First-principles data

TiRhSn (P6_3/mmc) by r2SCAN => atomic volume 16.7 Å³ per atom
Sc2O3 (Pbcn) by PBEsol (remark: without LO-TO splitting) => highest-frequency Γ mode without LO–TO splitting 633 cm^-1 [observed: Sc2O3 (Ia-3): highest zone-centre phonon = 669 cm⁻¹ (powder, Raman)]
MgO (R-3m) by TASK => theoretical direct band gap 6.498 eV [observed: MgO (Fm-3m): band gap = 7.8 eV (direct)]
Hf3TaO (Pm-3m) by HISS+SOC => D(E) averaged from about 0.2 eV below to about 0.2 eV above EF 0.328 states/eV per atom